| formula | symmetry | system | functional | calculated energy band gap [eV] | measured |
|---|---|---|---|---|---|
| monoclinic ordered Mg0.25Zn0.75O | Pc, no. 7 | - | hybrid DFT (HSE06) | 3.1 | Mg0.25Zn0.75O (alloy, P63mc): band gap 3.83 eV (film, optical absorption) |
| Hf2ZrSiS8 | Cm | - | DFT (r2SCAN) | 1.4 | - |
| hexagonal As1 B4 N3 | P-6m2, no. 187 | - | HSEsol | 0.4 | - |
| trigonal As1 Ga1 In1 Sb1 | P3m1, no. 156 | - | PBE+D3(BJ) | 0.0 | - |
| rhombohedral Ag2 Cl6 Re1 | R-3, no. 148 | -2.4% biaxial strain in (0001), no Poisson relaxation | HSE06@PBE | 2.2 | - |
| rhombohedral Ga1 N4 Sc2 Y1 | R3m, no. 160 | - | DFT (PBE) | 0.6 | - |
| PbSi3C4 | P3m1 | - | GW (G0W0 from PBE) | 1.3 | - |
| monoclinic Ge2 Ir1 Pt7 Si6 | Pm, no. 6 | using the IrNi7Ge2Si6 cell parameters | DFT (r2SCAN) | 0.0 | - |
| rhombohedral ordered GaAs0.8Sb0.2 | R3m, no. 160 | (10-10)-plane biaxial strain: -1% | DFT (PBE) | 0.0 | - |
| cubic Cs1 F6 K1 Si1 | F-43m, no. 216 | +1.5% [110] uniaxial strain, lateral dimensions fixed | HSE06@PBE | 9.4 | - |
| orthorhombic ordered Ge0.5Si0.5O2 | Cmmm, no. 65 | using the HfSiO4 cell parameters | GW (G0W0 from PBEsol) | 2.4 | - |
| KLiO | I4/mmm | - | HSEsol | 2.8 | - |
| monoclinic Ru1 S1 Sb1 | P2_1/c, no. 14 | - | HSE06@PBE | 1.6 | - |
| YAlN2 | P3m1 | - | DFT (PBE) | 2.0 | - |
| trigonal Cd3 O4 Sn1 | P3m1, no. 156 | - | DFT (PBEsol) | 0.0 | - |
| orthorhombic Ge1 Si2 | Imm2, no. 44 | - | HSE06@PBE | 1.1 | - |